Computed values

When C5H6N2O5 in P-1 (ε_biax = -2.4% in the (001) plane) is calculated with HSE06+D3(BJ), the calculated E_gap is 3.53 eV.

When As2SSe2 in C2/m (under an applied pressure of 0.5 GPa) is calculated with HSE06+D3(BJ), the calculated E_gap is 1.11 eV. When As2SSe2 (amorphous) at ambient pressure is measured, the optical gap is 1.62 eV (298 K, glass; edge at 15% transmission, 0.178 cm thick (absorption about 8 cm-1), optical transmission).

When MgPt4PdSb in P4/mmm (ε_biax = -1.5% in the (001) plane) is calculated with SCAN, the calculated E_gap is 0.00 eV.

We ran DFT-PBEsol on Ti5Pt11 in P4mm (lattice fixed to that of Ti5Al11) and found that its calculated E_gap is 0.00 eV.

We ran DSH on C2As2F12N2Te4 in P21/c (under an applied pressure of 4 GPa) and found that its calculated E_gap is 2.71 eV.

We ran DFT-HSE06 on N-diniobium pentoxide (ε_biax = -3.6% in the (001) plane) and found that its calculated E_gap is 3.47 eV. Measurements on Nb2O5 (phase not stated) find a band gap of 3.4 eV (n-type).

We ran HISS on SnSSe in R3m and found that its calculated E_gap is 0.00 eV. In experiments on SnSSe (alloy, P-3m1), the band gap is 1.59 eV (nanostructure, diffuse reflectance).

When NiAuPd3Al in P-6m2 (on the lattice of NiAuPd3In) is calculated with DFT (LDA), the calculated E_gap is 0.00 eV.

When Zr2CuAu3 in P4mm is calculated with DFT (LDA), the calculated E_gap is 0.00 eV.

We ran DFT-PBEsol on V3B2 in P4/mbm and found that its calculated E_gap is 0.00 eV. Experimentally, V3B2 (P4/mbm) has a band gap of 0 eV (metallic, no gap).

We ran DFT-HSE06 on YbBi2O4I in P4/mmm (remark: 4f levels left out) and found that its calculated E_gap is 0.00 eV.

When Cd2Mg3S3Se2 in Imm2 (+1.6% equibiaxial strain in (010), other strain components zero) is calculated with mBJ, the calculated E_gap is 3.07 eV.

We ran DFT-PBEsol on chalcopyrite magnesium silicon arsenide (ε_biax = -3% in the (100) plane) and found that its calculated E_gap is 0.87 eV. When unstrained MgSiAs2 (I-42d) is measured, the optical gap is 1.83 eV (at an unstated temperature).

We ran r²SCAN0 on chalcopyrite silver gallium ditelluride (ε_biax = +0.5% in the (001) plane) and found that its calculated E_gap is 2.00 eV. As measured, unstrained AgGaTe2 (chalcopyrite, I-42d) has a band gap of 1.32 eV (298 K, direct).

When LaLuP2 in P4/mmm is calculated with r²SCAN-L, the calculated E_gap is 0.00 eV.

When skippenite (Bi2Se2Te) in R-3m (ε_biax = +3% in the (11-20) plane) is calculated with mTASK, the calculated E_gap is 1.64 eV. Experiment gives unstrained Bi2Se2Te (alloy, R-3m) a band gap of 0.25 eV (ARPES at 10-80 K).

When Sn4H6Cl10Si4 in P-1 is calculated with DFT (LDA), the calculated E_gap is 3.25 eV.

We ran DFT-HSE06 on bcc molybdenum and found that its calculated E_gap is 0.00 eV. Experiment gives it a band gap of 0 eV (a metal, no gap).

When HfZrSe2Te2 in P-3m1 (+1% biaxial strain in the (0001) plane, other dimensions held) is calculated with r²SCAN+D3(BJ) (remark: doubtful: the gap is so narrow that the bands may be crossed or inverted), the calculated E_gap is 0.09 eV.

We ran MS2 on CaWF6 in Fm-3m and found that its calculated E_gap is 0.00 eV.

When Cd3Sn3S4Se2 in C2/m is calculated with DFT-HSE06, the calculated E_gap is 0.63 eV.

When AgCu3Au3 in I4mm is calculated with DFT-HSE06, the calculated E_gap is 0.00 eV.

We ran DD-RSH-CAM on Rb4TeSSe4 in Cm and found that its calculated E_gap is 2.29 eV.

We ran DFT-r2SCAN on W3CP in Cmcm and found that its calculated E_gap is 0.00 eV.

We ran DFT (LDA) on C7H6N4S3 in P-1 and found that its calculated E_gap is 1.81 eV.

When AgBi2F8 in C2/m is calculated with DFT (LDA), the calculated E_gap is 0.00 eV.

We ran PBEsol+SOC on Co6PtGe4 in P3m1 (+3% biaxial strain in the (0001) plane) and found that its calculated E_gap is 0.00 eV.

We ran BLYP on SrIrO3 in Imma and found that its calculated E_gap is 0.00 eV. When SrIrO3 (Pnma) is measured, the band gap is 0 eV (a metal, no gap).

We ran vdW-DF3-opt1 on CaPdAu in Imma and found that its calculated E_gap is 0.00 eV.

We ran PBEsol+DMFT on Ti2VSSe5 in P3m1 (+1.5% shear deformation between [11-20] and [1-100]) and found that its calculated E_gap is 0.00 eV.

When Nb2Se in P4/nmm (+1% biaxial strain in the (001) plane) is calculated with r²SCAN+rVV10, the calculated E_gap is 0.00 eV.

When Fe4Pt4Ni in I4/mmm is calculated with PBEsol+DMFT, the calculated E_gap is 0.00 eV.